formula & space group & system & method & remark & result & experiment \\
\hline
monoclinic HfTi$_{2}$VO$_{8}$ & P2, No. 3 & biaxial ε$_{∥}$ = +0.8%, (010) plane & DFT-PBEsol & - & V/N 11 A^3/atom & - \\
rhombohedral Zn$_{5}$SSe$_{2}$Te$_{2}$ & R3m, No. 160 & uniaxial [11$\bar{2}$0] strain of +2.4%, laterally clamped & Stillinger-Weber (force field) & - & ΔE vs. the undeformed cell 6.240 meV per atom; longitudinal stress in uniaxial tension (+) or compression (−) 3.245 GPa & - \\
rock salt GeSe & Fm$\bar{3}$m, No. 225 & - & DFT-PBEsol & - & a-axis lattice constant 5.555 angstrom; ρ$_{calc}$ 5.875 g/cc; mean nearest-neighbour (NN) spacing 2.777 angstrom & a = 5.73 Å (high-temperature cubic B1); GeSe (orthorhombic, Pnma): density 5.6 g/cm³ (298 K) \\
orthorhombic HfTa$_{2}$NbO$_{8}$ & Imm2, No. 44 & - & DFT-PBE & - & calculated E$_{g}$ 0.0 eV & - \\
orthorhombic Li$_{2}$CoNiO$_{4}$ & Imma, No. 74 & - & DFT (r2SCAN) & - & highest spin magnetic moment among all atomic sites 1.090 μB & - \\
rhombohedral CuMgSe$_{2}$ & R3m, No. 160 & - & PET-OMat-S (machine-learned potential) & without LO-TO splitting & highest-frequency Γ mode without LO–TO splitting 288 cm^-1 & - \\
trigonal Ag$_{2}$Sn$_{3}$ & P$\bar{3}$m1, No. 164 & - & PET-OMat-S (machine-learned potential) & doubtful: it relaxed to a cell whose proportions differ from the given one's by over 8% & V/N 25 A^3/atom & - \\
tetragonal HfTiNbN$_{3}$ & I4mm, No. 107 & - & DFT-PBEsol & - & V/N 10 A^3/atom & - \\
TaNb3N4 & Pmm2 & -3% uniaxial strain along [010] & HSE06@PBE & - & calculated smallest direct gap 1.122 eV & - \\
monoclinic HfZrO$_{4}$ & Pc, No. 7 & +1% biaxial strain in (001), no Poisson relaxation & DFT-PBE & - & calculated smallest direct gap 4.245 eV & - \\
orthorhombic KLaRu$_{2}$O$_{6}$ & Amm2, No. 38 & biaxial ε$_{∥}$ = +1.2%, (001) plane & MACE-MPA-0 (machine-learned potential) & - & V/N 13 A^3/atom & - \\
trigonal In$_{8}$Te$_{3}$Se$_{3}$S$_{2}$ & P3m1, No. 156 & - & MACE-MPA-0+D3(BJ) (machine-learned potential) & without LO-TO splitting & highest-frequency Γ mode without LO–TO splitting 267 cm^-1 & - \\
orthorhombic MnFeNi$_{2}$ & Pmmm, No. 47 & - & LDA (VWN) & - & density of states N(E) averaged over approximately E$_{F}$ ± 0.4 eV 1.067 states/eV per atom; highest spin magnetic moment among all atomic sites 2.607 μB & - \\
tetragonal Co$_{3}$Ni$_{3}$Cd$_{2}$C$_{2}$ & P4mm, No. 99 & biaxial ε$_{∥}$ = +1%, (110) plane & DFT-PBE & - & lattice strain Δd/d$_{0}$ of the (110) planes -0.907 % & - \\
wurtzite InN & P63mc & +0.75% biaxial strain in the (0001) plane & PBE+D3(BJ) & - & V/N 16 A^3/atom & unstrained InN (P63mc): volume 15.39 Å³/atom (diffraction) \\
monoclinic GeSi$_{3}$ & Cm, No. 8 & - & GFN1-xTB (tight binding) & - & hole eff. mass (directional harmonic avg.) 0.405 mₑ & - \\
tetragonal AlCu & P4/mmm, No. 123 & biaxial ε$_{∥}$ = +2.25%, (001) plane & MACE-MPA-0 (machine-learned potential) & without LO-TO splitting & highest-frequency Γ mode without LO–TO splitting 234 cm^-1 & - \\
MnCu4Al5 & Imma & - & DFT-PBE & - & formation enthalpy -0.2 eV per atom & - \\
rhombohedral GeSb$_{2}$S$_{4}$ & R3m, No. 160 & biaxial ε$_{∥}$ = -0.75%, (0001) plane & rev-vdW-DF2 & - & lattice strain Δd/d$_{0}$ of the (0001) planes 0.899 % & - \\
α-quartz GeO$_{2}$ & - & - & rigid-ion Morse (force field) & - & V/N 17 A^3/atom & volume 13.54 Å³/atom (298 K, diffraction) \\
orthorhombic GeSi$_{4}$C & Imm2, No. 44 & under uniaxial strain of -1% in the [001] direction & GFN1-xTB (tight binding) & - & V/N 18 A^3/atom & - \\
rhombohedral IrPt & R$\bar{3}$m, No. 166 & biaxial ε$_{∥}$ = +3%, (10$\bar{1}$0) plane & DFT (r2SCAN) & - & V/N 15 A^3/atom & - \\
orthorhombic Fe$_{3}$CoB$_{4}$ & Imm2, No. 44 & - & AM05 & - & density of states N(E) averaged over approximately E$_{F}$ ± 0.2 eV 0.609 states/eV per atom; DOS spin polarization near E$_{F}$ -58.59 %; highest spin magnetic moment among all atomic sites 1.544 μB & - \\
tetragonal PbZrO$_{3}$ & P4mm, No. 99 & biaxial ε$_{∥}$ = +3.6%, (100) plane & SevenNet-0+D3(BJ) (machine-learned potential) & - & ΔE vs. the undeformed cell 22.87 meV per atom; mean biaxial stress (tension positive) 6.143 GPa & - \\